{"formula": "Zn₇SnS₄Se₄", "sg": "Cmmm, no. 65", "xc": "GGA-PBE", "remark": "doubtful: it includes the strain energy of another functional's geometry", "formation energy [eV/atom]": -0.40}
{"formula": "CsLiNb₂O₆", "sg": "R3m, no. 160", "xc": "GGA-PBEsol", "remark": "doubtful: it includes the strain energy of another functional's geometry", "formation energy [eV/atom]": -2.45}
{"formula": "Ga₂TeSe", "sg": "Cm, no. 8", "xc": "DFT-LDA", "remark": "doubtful: it includes the strain energy of another functional's geometry", "formation energy [eV/atom]": -0.41}
{"formula": "Zn₂GaAl₃O₈", "sg": "Cm, no. 8", "xc": "GGA-PBEsol", "remark": "doubtful: it includes the strain energy of another functional's geometry", "formation energy [eV/atom]": -2.35}
{"formula": "Cs₂AgSbI₆ double perovskite", "xc": "r²SCAN", "formation energy [eV/atom]": -1.10}
{"formula": "LaPdAl₃", "sg": "I4mm, no. 107", "xc": "r²SCAN", "formation energy [eV/atom]": -0.75}
{"formula": "SrSi", "sg": "Cmcm, no. 63", "experimental value": "formation enthalpy -103.4 kJ/mol, or -0.5358 eV/atom (powder, 298 K, Knudsen effusion mass spectrometry and weight loss)", "xc": "GGA-PBEsol", "formation energy [eV/atom]": -0.51}
{"formula": "In₄Se₃S", "sg": "P3m1, no. 156", "xc": "DFT-LDA", "remark": "doubtful: it includes the strain energy of another functional's geometry", "formation energy [eV/atom]": -0.52}